First-principles data

CsSnSe<sub>3</sub> [P-1, No. 2], holes by r2SCAN + SOC (remark: The undoped crystal's own electrons and holes change the coefficient by 10 μV/K or more up to 10¹⁸ per cm³ at 900 K, and the second set's often at heavier doping and lower temperature too. Those values hang on the gap, and on giving electrons and holes the same relaxation time. r2SCAN usually makes a gap too narrow. HSE06 gives these bands a gap of 1.89 eV) => Seebeck coefficient S at T = 900 K and doping concentration 1e+18 cm⁻³ 735 μV K⁻¹, Seebeck coefficient S at T = 900 K and doping concentration 1e+19 cm⁻³ 562 μV K⁻¹, Seebeck coefficient S at T = 900 K and doping concentration 1e+20 cm⁻³ 365 μV K⁻¹, Seebeck coefficient S at T = 900 K and doping concentration 1e+21 cm⁻³ 176 μV K⁻¹
cadmium pyrophosphate [P-1, No. 2], electrons by r2SCAN + SOC => peak τ-scaled power factor σS²/τ at 300 K 2.7 ×10¹⁰ W/(m K² s), peak τ-scaled power factor σS²/τ at 600 K 7.6 ×10¹⁰ W/(m K² s), peak τ-scaled power factor σS²/τ at 900 K 14 ×10¹⁰ W/(m K² s)
lithium holmium tetraphosphate [C2/c, No. 15], at 600 K by r²SCAN => phonon frequency below which 50% of the heat is carried for a grain size of 100 nm 62 1/cm, phonon frequency below which 90% of the heat is carried for a grain size of 100 nm 695 1/cm
K3B3O4(OH)4·2H2O [Cmc21] by r²SCAN (remark: signs depend on the cell's orientation) => d15 coefficient -15.1 pC/N, d24 coefficient -13.5 pC/N, d31 coefficient -3.6 pC/N, d32 coefficient -1.8 pC/N, d33 coefficient 6.7 pC/N
Li<sub>4</sub>(OH)<sub>3</sub>Br [P2<sub>1</sub>/m, No. 11] by r²SCAN => one-dimensional rms displacement of Li atoms at 0 K 0.088 Å, one-dimensional rms displacement of O atoms at 0 K 0.070 Å, one-dimensional rms displacement of H atoms at 0 K 0.151 Å, one-dimensional rms displacement of Br atoms at 0 K 0.055 Å
MgIn<sub>2</sub>HfO<sub>6</sub> [R3, No. 146] by r²SCAN => frequency of the most intense IR-active phonon 395 1/cm, integrated intensity of the strongest infrared absorption band 1610 km/mol, infrared intensity sum 7802 km/mol, max. polar LO freq. 683 1/cm
Y<sub>2</sub>GeTaN<sub>5</sub> [Cmc2<sub>1</sub>, No. 36] by r²SCAN => E<sub>form</sub> -1.3 eV atom⁻¹
double perovskite NaBa<sub>2</sub>IO<sub>6</sub>, electrons by r2SCAN + SOC => peak τ-scaled power factor σS²/τ at 300 K 2.9 ×10¹⁰ W/(m K² s), peak τ-scaled power factor σS²/τ at 600 K 8.0 ×10¹⁰ W/(m K² s), peak τ-scaled power factor σS²/τ at 900 K 14 ×10¹⁰ W/(m K² s)
Zn<sub>2</sub>(SO<sub>3</sub>)(SO<sub>4</sub>) [P-1, No. 2] by r²SCAN => √⟨u_a²⟩ of O at 298 K 0.120 Å, √⟨u_b²⟩ of O at 298 K 0.116 Å, u<sub>rms</sub>,∥c(O, 298 K) 0.107 Å
copper indium diselenide [I-42m, No. 121] by r²SCAN => n (E ⊥ c) 2.628, refractive index n<sub>c</sub> (E ∥ c) 2.649 [experiment: CuInSe2 (I-42d): refractive index 2.95 (at 1378 nm, along c, spectroscopic ellipsometry); CuInSe2 (chalcopyrite, I-42d): refractive index 2.937 (single crystal, at 1378 nm, in the basal plane, 300 K, spectroscopic ellipsometry)]
Ca2CrNbO6 [P21/c], O 1s core level by HSE => core-level-to-VBM binding energy difference 527.13 eV
Ba<sub>2</sub>InSbS<sub>5</sub> [Cmc2<sub>1</sub>, No. 36], electrons by r2SCAN + SOC => Seebeck coefficient S at T = 300 K and doping concentration 1e+18 cm⁻³ -548 μV K⁻¹, Seebeck coefficient S at T = 300 K and doping concentration 1e+19 cm⁻³ -353 μV K⁻¹, Seebeck coefficient S at T = 300 K and doping concentration 1e+20 cm⁻³ -171 μV K⁻¹, Seebeck coefficient S at T = 300 K and doping concentration 1e+21 cm⁻³ -37 μV K⁻¹